Calculated properties

* trinickel silicide [Pm-3m, No. 221]: optB86b-vdW cell length a 3.487 Å; vs expt.: a = 3.505 Å (β1, L1_2, phase stable below 1040 C)
* Mn3B4 [Immm, No. 71]: r2SCAN+rVV10 cell length a 2.939 Å, b lattice parameter 2.995 Å, unit-cell edge length c 12.857 Å; vs expt.: a = 2.96, b = 3.032, c = 12.86 Å (diffraction, on the paper's own axes)
* filled skutterudite Ru4PrP12: PBE0 cell length a 8.026 Å; vs expt.: a = 8.042 Å (filled skutterudite)
* B1 yttrium nitride: DFT (PBEsol) cell length a 4.856 Å; vs expt.: a = 4.877 Å (NaCl type, 296 K)
* monoclinic double perovskite NbInSr2O6: r2SCAN+rVV10 cell length a 5.720 Å, b lattice parameter 5.750 Å, unit-cell edge length c 9.918 Å, lattice angle β 125.31 deg; vs expt.: a = 5.735, b = 5.742 Å (neutron powder diffraction, on the paper's own axes)
* tetragonal potassium superoxide: DFT (PBEsol) cell length a 3.856 Å, unit-cell edge length c 6.594 Å; vs expt.: a = 5.72 Å (C11a type, tetragonal, face-centred tetragonal cell setting)
* hercynite (iron aluminate): DFT (PBE) cell length a 8.210 Å; vs expt.: a = 8.15 Å (hercynite, spinel, 298 K, X-ray diffraction)
* hcp terbium: revPBE+D3 cell length a 3.569 Å, unit-cell edge length c 5.600 Å; vs expt.: a = 3.6, c = 5.69 Å (hexagonal)
* α-VIr [Cmmm]: MS2 cell length a 5.731 Å, b lattice parameter 6.717 Å, unit-cell edge length c 2.797 Å; vs expt.: a = 5.791, b = 6.756, c = 2.796 Å (diffraction, on the paper's own axes)
* chalcopyrite LiInTe2 [I-42d]: RPBE cell length a 6.642 Å, unit-cell edge length c 12.970 Å; vs expt.: a = 6.398, c = 12.46 Å
* LiOH [P4/nmm]: rVV10 cell length a 3.529 Å, unit-cell edge length c 4.243 Å; vs expt.: a = 3.553, c = 4.348 Å (298 K, X-ray powder diffraction)
* Tl3AsSe3 [R3m]: r2SCANh cell length a 10.059 Å, unit-cell edge length c 7.227 Å; vs expt.: a = 9.8, c = 7.08 Å